- monoclinic ordered Si₁.₅Ge₀.₅C [Cm], +1.5% biaxial strain in the (001) plane, other dimensions held: DFT (r2SCAN) (remark: doubtful) strain-induced change in total energy 5.463 meV/atom
- AgNO3 [R-3c], on the lattice of NaNO3: DFT (PBE) (remark: doubtful) effective mass of electrons 2.98 m0
- C54 TiSi2 [Fddd], +2% biaxial strain in the (001) plane: PET-OMat-S (machine-learned potential) strain-induced change in total energy 9.371 meV/atom, mean in-plane stress σ∥ (positive = tensile) 5.152 GPa
- cubic ordered SrSe₀.₂₅S₀.₇₅ [Pm3̄m]: hybrid DFT (HSE06) calculated direct band gap 3.288 eV
- CoPtNi4Cu2 [P3m1]: DFT (PBE) magnetic moment 0.54 μB per atom
- trigonal PbSiGe₂ [P3m1]: DFT (r2SCAN) (remark: doubtful: the k-mesh, or the interpolation on it, may be too coarse) electronic density of states near the Fermi level (within about 0.2 eV) 0.112 states/eV per atom
- orthorhombic LaAlO₃ [Imma], at 4.5 GPa: DFT (PBEsol) lattice parameter a 5.300 Å, unit cell dimension b 7.484 Å, c 5.322 Å, crystal density 6.729 g/cm³, ⟨dNN⟩ 1.997 Å, shortest bond length from Al to its first coordination sphere 1.883 Å [measured: LaAlO3 (rhombohedral perovskite, R-3c) at ambient pressure: density 6.51 g/cm³]
- monoclinic ZrSnO₄ [C2], +1.5% biaxial strain in the (001) plane: HSE06@PBE calculated direct band gap 4.279 eV
- YAg [Pm-3m]: DFT (PBEsol) single-crystal elastic constant C44 38.44 GPa, Poisson's ratio (Hill) 0.310, longitudinal wave speed cL in a polycrystal 4.084 km s⁻¹, polycrystalline transverse sound velocity 2.141 km s⁻¹, elastic-constant Debye temperature TD 250.7 K [measured: C44 37.2 GPa (300 K, experiment quoted from Morris et al. 2004)]
- HfZr [P-6m2], at 4.5 GPa: DFT (PBE) (remark: without LO-TO splitting) highest Γ-point phonon frequency 144 cm-1
- cubic ordered Ge₀.₁₂₅Si₀.₈₇₅ [P4̄3m], -1.5% biaxial strain in the (001) plane: DFT (PBEsol) strain-induced change in total energy 4.813 meV/atom, mean in-plane stress σ∥ (positive = tensile) -2.583 GPa
- hexagonal Li₈GeO₆ [P6₃cm], -1% uniaxial strain along [1-100]: HSE06@PBE calculated energy gap 5.41 eV
- spinel CdIn₂O₄ [Fd3̄m]: DFT (PBEsol) (remark: doubtful) direction-averaged optical dielectric constant 5.073, directionally averaged long-wavelength refractive index 2.252
- tetragonal LaRh₂As₂ [P4/nmm], +0.75% biaxial strain in the (001) plane: vdW-DF average volume per atom 20.3 Å^3/atom
- In4AlN5 [I4/mmm]: SevenNet-0 (machine-learned potential) single-crystal elastic constant C44 92.30 GPa, Poisson's ratio (Hill) 0.308, longitudinal wave speed cL in a polycrystal 6.138 km s⁻¹, polycrystalline transverse sound velocity 3.231 km s⁻¹, elastic-constant Debye temperature TD 465.5 K
- orthorhombic InB₃N₂As₂ [Pmm2]: rev-vdW-DF2 calculated energy gap 0.00 eV
- orthorhombic Ba₅P₄ [Pnma], -0.8% uniaxial strain along [001]: DFT (PBEsol) average volume per atom 31.5 Å^3/atom [measured: unstrained Ba5P4 (Pnma): volume 32.10 Å³/atom (diffraction)]
- Si3Ge2Sn [Imm2]: DFT (PBE) lattice parameter a 4.061 Å, unit cell dimension b 4.067 Å, c 17.30 Å, crystal density 4.049 g/cm³, ⟨dNN⟩ 2.460 Å, shortest bond length from Sn to its first coordination sphere 2.581 Å
- monoclinic ordered Sn₀.₅Ge₀.₅O₂ [P2₁/c], -1.6% biaxial strain in the (001) plane: rigid-ion Morse (force field) strain-induced change in total energy 9.182 meV/atom, mean in-plane stress σ∥ (positive = tensile) -9.505 GPa
- β-MoGe₂ [I4/mmm], +0.5% biaxial strain in the (001) plane: PET-OMat-S (machine-learned potential) softest optical mode frequency at q = 0 (negative if unstable) 168.5 cm-1
- tetragonal BaSrZr₂O₆ [P4/mmm], -1.6% biaxial strain in the (110) plane: DFT (PBE) directionally averaged hole effective mass (harmonic mean) 1.259 m0, mean in-plane stress σ∥ (positive = tensile) -5.096 GPa
- orthorhombic SnSi₂O₆ [C222], +3% biaxial strain in the (100) plane, other dimensions held: DFT (PBE) calculated energy gap 2.79 eV
- C14 W₂Ni₃Si, -1.5% uniaxial strain along [0001]: DFT (PBE) average volume per atom 12.2 Å^3/atom
- CaIrO3 [Cmcm], +1% biaxial strain in the (001) plane: DFT (LDA) electronic density of states near the Fermi level (within about 0.2 eV) 0.738 states/eV per atom, maximum local spin moment 0.001 μ_B